Compound & Symmetry & System & measured & Functional & Remark & Result \\
\hline
orthorhombic CuAgZn₄In₂Se₈ & Amm2, No. 38 & - & - & PET-MAD-S 1.6 (machine-learned potential) & - & E_f -0.7 eV atom⁻¹ \\
beta-PbO & - & two-dimensional crystal, 4L & - & PBE+D3(BJ) & - & energy of cleavage 0.4 J m-2 \\
cubic ordered InAs₀.₇₅P₀.₂₅ & P-43m, No. 215 & Ge-on-P substitution (Ge_P), substitution level 1/4 & - & PBE & - & lattice parameter along the a axis 6.150 Å; ⟨dNN⟩ (dopant site, 4-fold coordination) 2.650 Å; change in average atomic volume 0.781 % \\
orthorhombic SrI₂ & Pnma, No. 62 & - & - & HSE06@PBE & - & calculated bandgap energy 4.7 eV \\
InGaO₃ & - & (100)-oriented film, roughly 13 angstroms thick, using the ordered phase's crystallographic axes, outermost indium atoms replaced by scandium & - & PBE & - & E_vac − E_VBM 6.4 eV \\
rhombohedral WSiC₂ & R3m, No. 160 & - & - & LDA & - & electronic DOS in a window of about ±0.4 eV centered on the Fermi energy 0.403 states/eV per atom \\
cubic Ti₈Mn₄BeOs₃ & Pm-3m, No. 221 & - & - & PET-OMat-S (machine-learned potential) & - & E_f -0.4 eV atom⁻¹ \\
tetragonal Sr₂ZrSnO₆ & I4/m, No. 87 & - & - & LDA & - & conduction-band effective mass 0.50 mₑ \\
rhombohedral MnO & R-3m, No. 166 & - & a = 4.45 Å (NaCl type, rhombohedrally distorted) & PBEsol & - & lattice parameter along the a axis 3.146 Å; c-axis length 7.284 Å \\
InGaTe2 & R-3m & Pb substituting for In, 1 in 7 & - & optB88-vdW & doubtful: it includes the strain energy of another functional's geometry & ΔE_sub 0.1 eV \\
rhombohedral PtCuAl₄ & R-3m, No. 166 & (11-20) face, 6.2 Å thin film & - & PBEsol & - & electronic DOS in a window of about ±0.2 eV centered on the Fermi energy 0.422 states/eV per atom \\
Y3Pd4 & R-3 & Ni substituting for Pd (site 2 of 3), 1 in 16 & - & PBEsol & - & ΔE_sub 1.1 eV \\
NbW3S8 & Pmm2 & neutral W vacancy (site 3 of 3), 24-atom cell & - & PBE+D3(BJ) & - & average nearest-neighbor outward relaxation at the defect site 0.022 Å; largest host-atom relaxation distance 0.089 Å \\
ordered Cd₀.₅Hg₀.₅S & - & (11-20)-oriented film, ~8 Å thick ({110} of the parent cubic lattice), outermost S replaced by Te & - & LDA & - & calculated Eg (direct) 0.668 eV \\
monoclinic ordered Ga₀.₈Al₀.₂As & Cm, No. 8 & neutral missing As atom (v_As) (site 4 of 5), 30 atoms/cell & - & PBEsol & - & average nearest-neighbor outward relaxation at the defect site -0.273 Å; largest host-atom relaxation distance 0.622 Å \\
chalcopyrite MgSiN₂ & - & (110) face, 4.9 Å thin film & bulk MgSiN2 (wurtzite-type superstructure, orthorhombic, Pna21): band gap 5.6 eV (powder, X-ray absorption and emission spectroscopy) & HSE06@PBE & - & calculated bandgap energy 3.2 eV \\